DFT results

1. F$_5$Fe$_4$O$_3$ in Amm2, #38, uniaxial [010] strain of -2.25%, laterally clamped: PBE mean distance to the nearest neighbour 1.945 Å, shortest distance from F to its first shell of neighbours 2.026 Å, longest distance from F to its first shell of neighbours 2.163 Å
2. Zr3HfO8 in P-4m2, +0.75% biaxial strain in the (001) plane: r²SCAN calculated smallest direct gap 4.634 eV
3. Cs$_2$Mg$_3$N$_2$Se in P6/mmm, #191: MACE-MPA-0 (machine-learned potential) bulk modulus 23 GPa
4. SiGe in P3m1, +0.75% uniaxial strain along [0001]: PBEsol lattice constant a 3.910 Å, lattice constant c 19.52 Å, density 3.882 g/cm³, mean distance to the nearest neighbour 2.398 Å, shortest distance from Si to its first shell of neighbours 2.377 Å, longest distance from Si to its first shell of neighbours 2.427 Å
5. CoO$_6$Zn$_5$ in P3m1, #156, (0001) in-plane biaxial strain of +1%: PBEsol largest spin moment on one atom 2.529 μB, energy relative to the unstrained cell 1.479 meV/atom, mean in-plane stress, positive in tension 2.083 GPa
6. rhombohedral In2AlGaO6 in R-3, at 15 GPa: rev-vdW-DF2 volume 9.9 Å³/atom
7. Al$_6$Ru$_3$Ti in Amm2, #38: r2SCAN+rVV10 density of states within about 0.2 eV of the Fermi level 0.343 states/eV per atom
8. Ti2HfO5 in Cm: GFN1-xTB (tight binding) volume 10.7 Å³/atom
9. Co$_8$GeP$_5$ in Cmcm, #63: PBE lattice constant a 3.202 Å, lattice constant b 12.43 Å, lattice constant c 16.15 Å
10. hcp Sc, pressure: 1.5 GPa: r²SCAN volume 24.3 Å³/atom [expt.: Sc (P63/mmc) at ambient pressure: volume 25.00 Å³/atom (diffraction)]
11. Mg$_3$PbS$_4$ in R3m, #160, pressure: 2 GPa: r²SCAN electron effective mass 0.80 m_e
12. Ge$_2$S$_2$SeTe in P3m1, #156: r2SCAN+rVV10 calculated band gap 0.00 eV
13. δ-H$_2$Zr: PET-OMat-S (machine-learned potential) (remark: doubtful: the cell is unstable against strain in DFT) elastic constant C11 102.9 GPa, elastic constant C12 137.2 GPa, elastic constant C44 20.31 GPa
14. Ba$_2$O$_6$PbTi in P4/mmm, #123, pressure: 10 GPa: MACE-MPA-0 (machine-learned potential) volume 13.8 Å³/atom
15. Al$_4$GaInN$_6$ in P3m1, #156: PBEsol hole mass (harmonic mean over directions) 0.760 m_e
16. BaCl$_2$ in Pnma, #62, (100) in-plane biaxial strain of -2.25%: PBEsol longest distance from Cl to its first shell of neighbours 3.805 Å, strain normal to the (100) plane 2.300 %